{"formula": "TiO2", "sg": "P3121", "case": "-0.75% uniaxial strain along [0001]", "xc": "DFT-PBE", "unit-cell parameter a [Å]": 5.770, "lattice constant c [Å]": 6.272, "density ρ [g cm⁻³]": 2.200, "mean distance to the closest neighbouring atom [Å]": 1.820, "shortest center-to-vertex distance in the O coordination polyhedron [Å]": 1.820, "d_max from O to its first coordination shell [Å]": 1.820, "observed": "unstrained TiO2 (rutile, P42/mnm): density = 4.2 g/cm³ (293 K)"}
{"formula": "NiAg2Hg", "sg": "C2/m", "xc": "DFT-PBE", "unit-cell parameter a [Å]": 10.06, "lattice constant b [Å]": 2.984, "lattice constant c [Å]": 4.740, "density ρ [g cm⁻³]": 11.61, "mean distance to the closest neighbouring atom [Å]": 2.732, "β angle of the conventional unit cell [deg]": 107.2}
{"formula": "NdGd2AlO6", "sg": "Cmc21", "xc": "PBE+U", "unit-cell parameter a [Å]": 9.059, "lattice constant b [Å]": 11.45, "lattice constant c [Å]": 5.514}
{"formula": "NiCu7", "sg": "Fm-3m", "xc": "DFT-PBEsol", "unit-cell parameter a [Å]": 7.102, "density ρ [g cm⁻³]": 9.338, "mean distance to the closest neighbouring atom [Å]": 2.511, "shortest center-to-vertex distance in the Cu coordination polyhedron [Å]": 2.511, "d_max from Cu to its first coordination shell [Å]": 2.511}
{"formula": "Mo4SeTe7", "sg": "P3m1", "case": "ε_biax = +0.5% in the (0001) plane", "xc": "rev-vdW-DF2", "unit-cell parameter a [Å]": 3.522, "lattice constant c [Å]": 27.79, "density ρ [g cm⁻³]": 7.540, "mean distance to the closest neighbouring atom [Å]": 2.705, "shortest center-to-vertex distance in the Te coordination polyhedron [Å]": 2.728, "d_max from Te to its first coordination shell [Å]": 2.738}
{"formula": "GeSi2", "sg": "I-4m2", "case": "ε_biax = +1% in the (001) plane", "xc": "DFT-PBEsol", "unit-cell parameter a [Å]": 3.942, "lattice constant c [Å]": 16.40, "density ρ [g cm⁻³]": 3.356, "mean distance to the closest neighbouring atom [Å]": 2.392, "shortest center-to-vertex distance in the Si coordination polyhedron [Å]": 2.376, "d_max from Si to its first coordination shell [Å]": 2.412}
{"formula": "Li4Co3Ge", "sg": "R32", "xc": "DFT-PBE", "unit-cell parameter a [Å]": 7.115, "lattice constant c [Å]": 14.48}
{"formula": "TaMoN2", "sg": "Imm2", "case": "-1.2% uniaxial strain along [010]", "xc": "DFT-PBEsol", "unit-cell parameter a [Å]": 2.908, "lattice constant b [Å]": 11.33, "lattice constant c [Å]": 4.934, "density ρ [g cm⁻³]": 12.46, "mean distance to the closest neighbouring atom [Å]": 2.174, "shortest center-to-vertex distance in the Ta coordination polyhedron [Å]": 2.168}
{"formula": "Co2PtNi2", "sg": "R3m", "case": "ε_biax = -1.2% in the (0001) plane", "xc": "DFT-PBEsol", "unit-cell parameter a [Å]": 2.532, "lattice constant c [Å]": 30.88, "density ρ [g cm⁻³]": 12.50, "mean distance to the closest neighbouring atom [Å]": 2.452, "shortest center-to-vertex distance in the Pt coordination polyhedron [Å]": 2.532, "d_max from Pt to its first coordination shell [Å]": 2.662}
{"formula": "bismuth oxyselenide", "sg": "I4/mmm", "case": "+1.5% strain applied along the [001] axis", "xc": "DFT-PBEsol", "unit-cell parameter a [Å]": 3.863, "lattice constant c [Å]": 12.33, "density ρ [g cm⁻³]": 9.546, "mean distance to the closest neighbouring atom [Å]": 2.508, "shortest center-to-vertex distance in the Se coordination polyhedron [Å]": 3.273, "d_max from Se to its first coordination shell [Å]": 3.863, "observed": "unstrained Bi2O2Se (tetragonal layered, I4/mmm): a = 3.88, c = 12.16 Å"}
{"formula": "W2Mo3", "sg": "C2/m", "xc": "DFT (r2SCAN)", "unit-cell parameter a [Å]": 9.999, "lattice constant b [Å]": 3.160, "lattice constant c [Å]": 7.071, "density ρ [g cm⁻³]": 13.78, "mean distance to the closest neighbouring atom [Å]": 2.735, "β angle of the conventional unit cell [deg]": 135.0}
{"formula": "Ta2Mo2CN3", "sg": "P4/mmm", "case": "at 8 GPa", "xc": "DFT (r2SCAN)", "unit-cell parameter a [Å]": 4.364, "lattice constant c [Å]": 4.327, "density ρ [g cm⁻³]": 12.25, "mean distance to the closest neighbouring atom [Å]": 2.164}
{"formula": "YReRu2Si2", "sg": "Cmmm", "case": "-2% strain applied along the [100] axis", "xc": "DFT-PBE", "unit-cell parameter a [Å]": 5.468, "lattice constant b [Å]": 9.372, "lattice constant c [Å]": 3.802, "density ρ [g cm⁻³]": 9.093, "mean distance to the closest neighbouring atom [Å]": 2.562, "shortest center-to-vertex distance in the Re coordination polyhedron [Å]": 2.495}
{"formula": "MgMn8O13", "sg": "R-3", "xc": "PBE+U", "unit-cell parameter a [Å]": 7.919, "lattice constant c [Å]": 13.74}
{"formula": "TiNbMo2", "sg": "Imm2", "case": "ε_biax = +0.8% in the (001) plane", "xc": "DFT-PBEsol", "unit-cell parameter a [Å]": 3.182, "lattice constant b [Å]": 4.458, "lattice constant c [Å]": 9.020, "density ρ [g cm⁻³]": 8.636, "mean distance to the closest neighbouring atom [Å]": 2.698, "shortest center-to-vertex distance in the Ti coordination polyhedron [Å]": 2.740}
{"formula": "HfNbZrTiO8", "sg": "I-4", "case": "ε_biax = +2.4% in the (001) plane", "xc": "DFT-PBE", "unit-cell parameter a [Å]": 5.160, "lattice constant c [Å]": 10.35, "density ρ [g cm⁻³]": 6.491, "mean distance to the closest neighbouring atom [Å]": 1.977, "shortest center-to-vertex distance in the O coordination polyhedron [Å]": 1.933, "d_max from O to its first coordination shell [Å]": 2.277}